DFT (r2SCAN) run on tetragonal BaAg₂As₂(101) (I4/mmm), As termination above Ag finished: vertical relaxation of surface arsenic (negative towards the centre of the slab) = -0.12 Å
DFT (r2SCAN) run on TmCo2B2C (I4/mmm), (101) surface, ending in half a plane of Tm over Co finished: mean of the two principal surface stresses (tension positive) = 0.1 N/m
DFT (r2SCAN) run on 2H-silver nickelate (P6₃/mmc) finished: silver site moment = -0.03 μB, nickel site moment = 0.98 μB; vs observed: AgNiO2 (2H hexagonal, charge-ordered sqrt3 x sqrt3 cell, P6322): ordered moment 1.522 μB (for Ni, 4 K, neutron powder diffraction)
hybrid DFT (HSE06) run on rhombohedral Rb₂Nb₆VCl₁₈(10-11) (R-3), Cl termination above 2 Cl, from the bulk band edges finished: CBM depth below vacuum = 3.77 eV
DFT (r2SCAN) run on TaFeₓRu₁₋ₓP (x = 0.75) (Pnma), substitutionally disordered alloy finished: cell volume per atom = 12.8 A^3/atom
r2SCAN with HSE06 band edges run on orthorhombic Cu₂ZnGeSe₂S₂ (Pmn2₁), S vacancy, Wyck. 2a, frac. coords. 0 0.34 0.11, most defect-favoring growth limit (remark: further charges may be stable) finished: ΔE_f(q = 0) with the Fermi energy at the VBM = 1.69 eV
DFT (r2SCAN) run on Cu(IO3)2 (P21), (001) surface, ending in I over O and O finished: on-site magnetic moment μ of the outermost Cu atoms = 0.66 μB
DFT (r2SCAN) run on hexagonal V₂RhC (P6₃/mmc), neutral Rh vacancy, μ_Rh at the Rh-rich limit finished: energy of formation with atoms fixed at their unrelaxed positions = 3.25 eV, total magnetic moment change ΔM = 0.0 μB
DFT (r2SCAN) run on NbVCAs (P6₃/mmc), substitutionally disordered alloy finished: mean Nb–C NN distance = 2.20 Å, mean V–C NN distance = 2.11 Å
r2SCAN+rVV10 run on BaₓSr₁₋ₓS₃ (x = 0.233) (P-42₁m), substitutionally disordered alloy finished: enthalpy of mixing = 3.1 meV per atom, interaction parameter Ω = 0.069 eV per shared site, crystal density = 3.58 g/cm^3, relative excess volume V^E/V_Vegard = 0.2 %
r2SCAN+U run on fergusonite cerium niobate(11-1), O termination above Nb finished: offset of occupied surface levels above the VB edge = 0.37 eV, mean of the two principal surface stresses (tension positive) = -1.0 N/m
r2SCAN+rVV10 run on triclinic SrSb₂F₁₂ (P-1) finished: cell volume per atom = 13.1 A^3/atom